Computed values

Formula & Symmetry & Case & Functional & Remark & Magnetic moment [μB per atom] & expt. \\
\hline
CrPt5 & P-62m & - & HISS & not the ground state & 0.44 & - \\
Ba2CoCu2O2S2 & I4/mmm & under 6 GPa pressure & DFT-LDA & - & 0.19 & - \\
CsF6Os & R-3 & -3% [1-100] uniaxial strain & r2SCAN+D3(BJ)-ATM & - & 0.38 & - \\
MnNi4Pd & F-43m & - & mBEEF & - & 1.12 & - \\
VZr2S6 & P-31m & - & HSE12s & doubtful: the run may have ended in a false, metastable or unconverged electronic or spin state & 0.13 & - \\
Ni2O4Si & Fd-3m & - & GGA-PBEsol & - & 0.57 & - \\
Cs2FI3V & Immm & - & r²SCAN & - & 0.43 & - \\
AlFeLa2O6 & I4/m & biaxial ε_∥ = +3%, (001) plane & r²SCAN & not the ground state; doubtful: two programs disagree under PBEsol & 0.50 & - \\
VPbO2 & R-3m & - & MS-B86bl & - & 0.46 & - \\
Co2Mo3Ni & P-6m2 & at the lattice parameters of Mo3Ru2Ni & DFT-LDA & doubtful & 0.16 & - \\
MgMnPt2 & Pmmm & under 3 GPa pressure & PBEsol+SOC & - & 0.00 & - \\
LaPdMnGe2 & I-4m2 & - & BEEF-vdW & - & 0.78 & - \\
CaHgNi4 & F-43m & - & PBEsol+SOC & - & 0.03 & - \\
FeInRh2 & P4/mmm & -4.5% [100] uniaxial strain & N12 & - & 1.03 & - \\
S2Se4VZr2 & P3m1 & - & r2SCAN+D3(BJ) & - & 0.12 & - \\
CoCu2Ni & C2/m & - & HSE & - & 0.72 & - \\
IrNiSnTi & I-4m2 & at the lattice parameters of TiIrRhSn & LDA+SOC & - & 0.21 & - \\
FeCo2Ga & Fm-3m & +2.4% biaxial strain in the (001) plane & mBEEF & - & 1.26 & unstrained FeCo2Ga (Fm-3m): saturation moment per atom 1.29 μB (at 4.2 or 5 K) \\
F6HgIn2Mn & Fm-3m & - & DSH & - & 0.30 & - \\
Hf2S3Se3V & P3m1 & at the lattice parameters of VPt2S3Se3 & HSE & - & 0.11 & - \\
NiO3Zr & R-3 & (10-10) plane strained biaxially by +1.5%, remaining dimensions unchanged & r²SCAN & - & 0.40 & - \\
Fe3Ni2 & C2/m & - & AM05 & - & 1.76 & Fe0.6Ni0.4 (alloy, Fm-3m): saturation moment per atom 1.82 μB \\
Ag3CrS4 & P-43m & - & TASK & - & 0.13 & - \\
Fe2CoIr6 & P-31m & +3% biaxial strain in the (0001) plane & PBEsol+SOC & - & 0.76 & - \\
AlFeMn2 & P4/mmm & - & r²SCAN & doubtful: it relaxed to a cell whose proportions differ from the given one's by over 8% & 2.29 & - \\
LaNaO4V & P4/nmm & - & GGA-PBEsol & not the ground state & 0.10 & - \\
GeCrTe3 & R-3 & - & optB88-vdW & - & 0.60 & saturation moment per atom 0.6 μB (layered van der Waals honeycomb, single crystal, 2 K, isothermal magnetization) \\
Cl4Fr2I2Mn & I4/mmm & biaxial ε_∥ = +0.5%, (001) plane & r²SCAN & - & 0.33 & - \\
Be3Fe & P4/mmm & +0.8% [110] uniaxial strain & rev-vdW-DF2 & not the ground state & 0.00 & - \\
FeRhCo4 & Amm2 & - & GGA-PBEsol & - & 1.59 & - \\
Co2CuO4Sr & P4/mmm & - & HSE & doubtful: the cell isn't fully relaxed & 0.88 & - \\
Fe2Pd4CuPt & Cmmm & at 12 GPa & v2-sregTM & - & 0.96 & - \\